{"formula": "Al1 As3 Ga3 Sb1", "sg": "P3m1", "case": "+1.2% isotropic strain within the (10-10) plane", "xc": "PBEsol", "lattice constant c [Å]": 13.63, "density [g/cm³]": 4.902, "mean distance to the nearest neighbour [Å]": 2.498, "shortest distance from Ga to its first shell of neighbours [Å]": 2.483, "longest distance from Ga to its first shell of neighbours [Å]": 2.668, "strain normal to the (10-10) plane [%]": -0.828}
{"formula": "Ga1 N3 Sc1 Y1", "sg": "P3m1", "case": "uniaxially strained by +2% along [11-20], zero transverse strain", "xc": "revPBE", "remark": "doubtful", "mean electron mass [electron masses]": 0.36}
{"formula": "K6 O7 Si2", "sg": "P21/c", "xc": "r2SCAN", "volume [Å³ per atom]": 17, "experimental value": "volume 17.05 Å³/atom (diffraction)"}
{"formula": "Ni2 Si1", "sg": "I4/mmm", "xc": "PBEsol", "lowest optical phonon at the zone centre (negative if imaginary) [cm⁻¹]": 217.6}
{"formula": "S3 Se1 W2", "case": "sheet", "xc": "PBE", "theoretical band gap [eV]": 1.9}
{"formula": "In1 Nb6 Pb1", "sg": "Pm-3", "case": "+1.5% isotropic strain within the (001) plane", "xc": "PET-OMAD-S (machine-learned potential)", "energy relative to the unstrained cell [meV/atom]": 5.584, "mean in-plane stress, positive in tension [GPa]": 3.155}
{"formula": "rock-salt NaF", "sg": "Fm-3m", "case": "+0.75% biaxial strain in the (111) plane", "xc": "GW (G0W0@PBE)", "theoretical smallest direct gap [eV]": 10.54, "experimental value": "unstrained NaF (Fm-3m): band gap 11.5 eV"}
{"formula": "Ge3 O8 Sn1", "sg": "C2", "xc": "PBE", "theoretical band gap [eV]": 2.6}
{"formula": "As1 Ga3 P2", "sg": "P3m1", "case": "lattice fixed to that of In3P2As", "xc": "PBEsol", "elastic constant C44 [GPa]": 31.80, "Poisson's ratio (Hill average)": -0.015, "longitudinal speed of sound in a polycrystal [km/s]": 4.242, "transverse speed of sound in a polycrystal [km/s]": 3.021, "elastic Debye temperature [K]": 327.5}
{"formula": "Co2 Ni1 Pt1", "sg": "I4/mmm", "xc": "rSCAN", "remark": "doubtful: it includes the strain energy of another functional's geometry", "energy of formation [eV per atom]": -0.1}
{"formula": "O4 Si1 Ti1", "sg": "Cmmm", "xc": "GW (G0W0@PBEsol)", "theoretical band gap [eV]": 2.9}
{"formula": "Cd1 S1 Se1 Zn1", "sg": "P3m1", "case": "+3.6% uniaxial deformation along [0001]", "xc": "PBEsol", "remark": "without LO-TO splitting", "top optical phonon [cm⁻¹]": 264}
{"formula": "Mg2Co3Ga9", "sg": "Cmcm", "xc": "PBE", "lattice constant a [Å]": 12.49, "lattice constant b [Å]": 7.254, "lattice constant c [Å]": 9.498}
{"formula": "Al1 Ru3", "sg": "Fm-3m", "xc": "PBE+SOC", "density of states within about 0.2 eV of the Fermi level [states/eV per atom]": 1.230, "mean Fermi velocity [10⁵ m/s]": 1.740}
{"formula": "CaHgFe4O8", "sg": "R3m", "xc": "rSCAN", "density of states within about 0.4 eV of the Fermi level [states/eV per atom]": 0.143, "spin polarisation near the Fermi level [%]": -4.62, "largest spin moment on one atom [μB]": 4.010}
{"formula": "La1 O6 Sb2 Sc1", "sg": "R3m", "xc": "SevenNet-0+D3(BJ) (machine-learned potential)", "volume [Å³ per atom]": 18}
{"formula": "IrCo2Ni", "sg": "P3m1", "xc": "PBE", "volume [Å³ per atom]": 12}
{"formula": "Ge1 Sb2 Se2 Te2", "sg": "R3m", "xc": "PBEsol", "lattice constant a [Å]": 4.109, "lattice constant c [Å]": 37.95, "density [g/cm³]": 6.548, "mean distance to the nearest neighbour [Å]": 2.862}
{"formula": "Gd2Mo2O7", "sg": "Fd-3m", "xc": "PBEsol", "net moment [μB per atom]": 1.6, "experimental value": "saturation moment per atom 1.436 μB (cubic pyrochlore, powder, 2.5 K, magnetisation)"}
{"formula": "Pd1 Sb2", "sg": "C2/c", "xc": "r2SCAN", "volume [Å³ per atom]": 26, "experimental value": "Pd1 Sb2 (Pa-3): volume 22.45 Å³/atom (diffraction)"}
{"formula": "Au2 Tl1 Y1", "sg": "Fm-3m", "xc": "PBEsol", "density of states within about 0.2 eV of the Fermi level [states/eV per atom]": 0.423, "mean Fermi velocity [10⁵ m/s]": 8.778}
{"formula": "As1 Ce1 Pd1", "sg": "P63/mmc", "xc": "PBEsol", "energy of formation [eV per atom]": -1.1}
{"formula": "Ag2 B2 Fe2 O7", "sg": "Cc", "xc": "r2SCAN", "largest spin moment on one atom [μB]": 4.010}
{"formula": "Bi3 In5", "sg": "I4/mcm", "xc": "SevenNet-0 (machine-learned potential)", "volume [Å³ per atom]": 30}
{"formula": "Mg3Sn2O5", "sg": "I4/mmm", "xc": "SevenNet-l3i5 (machine-learned potential)", "remark": "doubtful: it relaxed to a cell whose proportions differ from the given one's by over 8%", "volume [Å³ per atom]": 16}
{"formula": "K2Zn6O7", "sg": "P42/mnm", "case": "-0.75% biaxial strain in the (100) plane", "xc": "r2SCAN", "theoretical band gap [eV]": 1.3}
{"formula": "Ti2CS", "sg": "P63/mmc", "case": "at 2 GPa", "xc": "PBE", "density of states within about 0.2 eV of the Fermi level [states/eV per atom]": 0.263}
{"formula": "Fe1 O1", "sg": "Fm-3m", "case": "-0.5% isotropic strain within the (001) plane", "xc": "PBEsol", "net moment [μB per atom]": 2.0}
{"formula": "As3 In4 Sb1", "sg": "Cm", "xc": "PBEsol", "mean distance from the In site to its 4 nearest neighbours [Å]": 2.686}
{"formula": "B2 Ga2 W1", "sg": "Imm2", "xc": "PET-OMat-S (machine-learned potential)", "energy of formation [eV per atom]": 0.3}
{"formula": "Be1 Te4 Zn3", "sg": "Cm", "case": "ordered Cm structure with 42% unlike-atom pairs", "xc": "PBE", "lattice constant a [Å]": 14.15, "lattice constant b [Å]": 4.266, "lattice constant c [Å]": 7.408, "density [g/cm³]": 5.394, "mean distance to the nearest neighbour [Å]": 2.562}
{"formula": "C1 Hf3 N4 Zr2", "sg": "R3m", "xc": "WC", "theoretical band gap [eV]": 0.0}